Computed values

At the PET-OMAD-S (machine-learned potential) level, monoclinic ordered Ge0.5Si0.5O2 (P2_1/c) (+1% uniaxial strain along [010]) shows a V/N of 8.6 A^3/atom.
According to LAK, tetragonal Fe2CaPbO6 (P4/mmm) has a DOS near E_F (about ±0.2 eV) of 0.106 states/eV per atom, a near-E_F spin polarization of 91.77 % and a maximum atom-resolved spin moment of 3.523 μB.
At the PBE0@PBE level, an isolated sheet of CdTeMoO6 shows a calculated smallest valence-to-conduction band gap at the same k-point of 5.546 eV.
At the SevenNet-l3i5 (machine-learned potential) level, mu-Co7Mo6 (+0.8% biaxial strain in the (0001) plane) shows a strain energy of 2.548 meV/atom and an average in-plane stress (tensile positive) of 3.961 GPa.
According to HSE06@PBE, CdZn2O3 (Cmc21) has a calculated smallest valence-to-conduction band gap at the same k-point of 1.752 eV.
At the DFT (r2SCAN) level, RbLaTa2O7 (P4/mmm) (+1% biaxial strain in the (110) plane) shows a strain energy of 1.279 meV/atom and an average in-plane stress (tensile positive) of 1.575 GPa.
At the DFT (r2SCAN) level, hexagonal SnIn2ZnO6 (P-6m2) (at 5 GPa) shows a length of lattice vector a of 3.499 Å, a unit cell dimension c of 11.69 Å, a ρ_calc of 6.832 g cm⁻³, a mean NN distance of 2.021 Å, a minimum first-shell coordination distance d_min of Zn of 2.020 Å and a distance from zinc to the furthest atom in its first coordination sphere of 2.035 Å.
At the DFT (LDA) level, hexagonal gadolinium oxide (P-3m1) (+1.6% uniaxial strain along [0001]) shows a magnetic moment of 2.80 μ_B/atom.
At the DFT (PBE) level, a sheet of HfSnSSe3 (on the lattice of HfTiSSe3) (remark: doubtful) shows a work function of 5.50 eV.
According to DFT (PBEsol), orthorhombic ordered NiGe0.5Si0.5 (Pmc2_1) (-3.6% uniaxial strain along [100], other dimensions held) has a mean NN distance of 2.271 Å, a minimum first-shell coordination distance d_min of Si of 2.248 Å and a distance from silicon to the furthest atom in its first coordination sphere of 2.685 Å.
According to DFT (LDA), monoclinic ordered Sn0.125Ge0.875Se (Cm) (+0.8% biaxial strain in the (001) plane) has a calculated bandgap of 0.49 eV.
Measurements on unstrained Si2N2O (Cmc21) find a volume of 11.82 Å³/atom (diffraction). At the PET-OMat-S (machine-learned potential) level, sinoite (disilicon dinitride oxide) (+1% uniaxial strain along [100]) shows a V/N of 12.2 A^3/atom.